Calculated properties

Calculations on tungsten disulphide (P6<sub>3</sub>/mmc) with r²SCAN+rVV10 yield a calculated smallest direct gap of 1.909 eV. Experimentally, WS2 (P63/mmc) has a smallest direct gap of 1.97 eV (spectroscopic ellipsometry).
With HSE06@PBE, we obtain for sodium tetrathioarsenate (P-42<sub>1</sub>c) a calculated smallest direct gap of 2.536 eV.
With rev-vdW-DF2, we obtain for lead dibromide (R-3m) a calculated smallest direct gap of 2.455 eV. In experiments on PbBr2 (Pnma), the band gap is 4.23 eV (from exciton spectrum).
Calculations on a (110) film of AlAs (about 12 Å thick) with HSE06@PBE yield a calculated smallest direct gap of 2.279 eV.